Computed values

YScSe2 (No. 166) / DFT (PBEsol) / electrical resistivity at 300 K: 37.8 μΩ·cm
ordered MoGe0.5Si1.5 (No. 8) / DFT (PBEsol) / electrical resistivity at 300 K: 17.1 μΩ·cm
Ba2Zn3Al (Cm) / DFT (PBEsol) / electrical resistivity at 300 K: 89.1 μΩ·cm
NbPtGe (P63mc) / DFT (PBEsol) (remark: doubtful) / electrical resistivity at 300 K: 137.2 μΩ·cm [observed: NbPtGe (Pnma): resistivity = 195 μΩ cm (polycrystal, 300 K, four-probe)]